Simulation summary

## cubic FOY in F-43m
GGA-PBEsol results
energy difference ΔE with respect to the P4/nmm phase: 38.61 meV per atom

## rhombohedral C3Si3Sn2Ti2 in R3m
rev-vdW-DF2 results
ρ: 4.899 g cm⁻³
average nearest-neighbor distance ⟨dNN⟩: 2.149 Å
cell parameter a: 3.146 Å
c: 53.80 Å
average distance from the Ti site to its first coordination shell: 2.969 Å

## rhombohedral Al3GaMgO8Zn in R3m, +1.6% biaxial strain in the (0001) plane
HSE06@PBE results
calculated minimum direct energy gap: 5.578 eV

## Ti4WN5 in Immm
vdW-DF2 results
average DOS within approximately ±0.2 eV of the Fermi level: 0.526 states/eV per atom

## monoclinic AlNbO4, +1% uniaxial strain along [100]
RPBE results
remark: doubtful
me*: 1.47 m_e

## rhombohedral BiSb3Se3Te3 in R3m, -1.5% biaxial strain in the (001) plane
r2SCAN+D3(BJ) results
cell volume per atom: 30 Å^3/atom

## monoclinic NbO10Ta2V in Pm
r²SCAN results
remark: doubtful
me*: 2.06 m_e

## orthorhombic GeSi5Sn2 in Cmm2
PET-OMAD-S (machine-learned potential) results
softest optical mode frequency at q = 0 (negative if unstable): 54.74 cm^-1

## Li4YTaO6 in C2
SevenNet-0 (machine-learned potential) results
cell volume per atom: 11 Å^3/atom

## tetragonal Ba2O6SnTi in P4/mmm, +1% biaxial strain in the (110) plane
rigid-ion Morse (force field) results
cell volume per atom: 14 Å^3/atom

## LaTaN2O in Fmmm, -1% uniaxial strain along [010]
r²SCAN results
me*: 0.38 m_e

## trigonal SSeV in P3m1
LDA results
magnetic moment: 0.2 μB/atom

## orthorhombic BrCrS in Pmmn
GGA-PBE results
directional harmonic mean hole mass ⟨1/mh*⟩⁻¹: 0.582 m_e
highest spin magnetic moment among all atomic sites: 3.236 Bohr magnetons
measured: ordered moment 3.09 μB (for Cr, at 1.8 K, by neutron diffraction, on a powder)

## Na6PBi in P-6m2
PET-MAD-S 1.6 (machine-learned potential) results
softest optical mode frequency at q = 0 (negative if unstable): 53.53 cm^-1

## InGa3Al2N6 in Pm, +1% uniaxial strain along [010]
r²SCAN results
cell parameter a: 5.545 Å
cell parameter along the b axis: 3.239 Å
c: 7.874 Å
ρ: 5.425 g cm⁻³
average nearest-neighbor distance ⟨dNN⟩: 1.925 Å
distance from aluminum to the closest atom in its first coordination shell: 1.884 Å

## orthorhombic InNi2Sb in Pmn21, -1.5% uniaxial strain along [001]
GGA-PBEsol results
cell volume per atom: 16 Å^3/atom

## monoclinic PtSSe in C2/m, -1.6% biaxial strain in the (001) plane
r2SCAN+rVV10 results
remark: doubtful
average DOS within approximately ±0.2 eV of the Fermi level: 0.117 states/eV per atom

## hexagonal BeSiZr in P63/mmc, +0.75% biaxial strain in the (10-10) plane
WC results
E(ε) − E(0): 1.261 meV per atom
average in-plane stress (tensile positive): 2.239 GPa

## cubic CCo6Mo6 in Fd-3m
GGA-PBE results
highest spin magnetic moment among all atomic sites: 0.260 Bohr magnetons

## monoclinic Pt3S2Se4 in C2/m, -2.4% uniaxial strain along [010]
rev-vdW-DF2 results
first-shell S bond distance (max.): 2.411 Å
average transverse strain: 1.263 %

## cubic BiCs2F6Rb in Fm-3m, -0.8% biaxial strain in the (001) plane
r²SCAN results
E(ε) − E(0): 1.181 meV per atom
average in-plane stress (tensile positive): -0.658 GPa

## hexagonal Co3Ge2SiTi3 in P-6, +3% shear strain between [11-20] and [1-100]
r2SCAN+rVV10 results
average DOS within approximately ±0.2 eV of the Fermi level: 0.695 states/eV per atom

## trigonal SSeTeZn3 in P3m1
rev-vdW-DF2 results
remark: doubtful: the gap is so narrow that the bands may be inverted
directional harmonic mean hole mass ⟨1/mh*⟩⁻¹: 0.208 m_e

## orthorhombic GeSi in Imm2, -1.5% biaxial strain in the (001) plane
PET-OMat-S (machine-learned potential) results
E(ε) − E(0): 4.456 meV per atom
average in-plane stress (tensile positive): -2.069 GPa

## TiMoS4 in P-6m2, +0.75% uniaxial strain along [1-100]
PBE+D3(BJ) results
cell parameter a: 3.236 Å
c: 11.84 Å
ρ: 4.229 g cm⁻³
average nearest-neighbor distance ⟨dNN⟩: 2.410 Å
distance from titanium to the closest atom in its first coordination shell: 2.408 Å
first-shell Ti bond distance (max.): 2.409 Å

## orthorhombic O8Si3Zr in Fmm2, -1.5% biaxial strain in the (100) plane
r²SCAN results
calculated band gap: 5.5 eV

## orthorhombic CoW5 in Cmmm, at 7.5 GPa
GGA-PBEsol results
average DOS within approximately ±0.2 eV of the Fermi level: 0.909 states/eV per atom
DOS spin polarization near EF: -18.61 %
highest spin magnetic moment among all atomic sites: 1.158 Bohr magnetons

## cubic Al3As4In in P-43m, on the lattice of InGa3As4
r²SCAN results
softest optical mode frequency at q = 0 (negative if unstable): 75.90 cm^-1

## hexagonal AsBaLi in P-6m2, -2.4% biaxial strain in the (0001) plane
GGA-PBE results
calculated band gap: 0.5 eV

## trigonal CdFMgN in P3m1
LDA results
remark: doubtful; without LO-TO splitting
highest-frequency Γ mode without LO–TO splitting: 569 cm^-1

## Sr2CuO2Br2 in I4/mmm, +1.5% uniaxial strain along [001]
rev-vdW-DF2+U results
average DOS within approximately ±0.2 eV of the Fermi level: 0.118 states/eV per atom

## Cr3MoAs4 in P2/m
MACE-MPA-0 (machine-learned potential) results
remark: doubtful: it relaxed to a cell whose proportions differ from the given one's by over 8%
softest optical mode frequency at q = 0 (negative if unstable): -84.10 cm^-1